C11H8ClN3O (P-1): theory against experiment

### Volume
| source | value | notes |
|---|---|---|
| expt. | 10.51 Å³/atom | 173 K, diffraction |
| r²SCAN+rVV10 | 9.98 Å³/atom | calculated |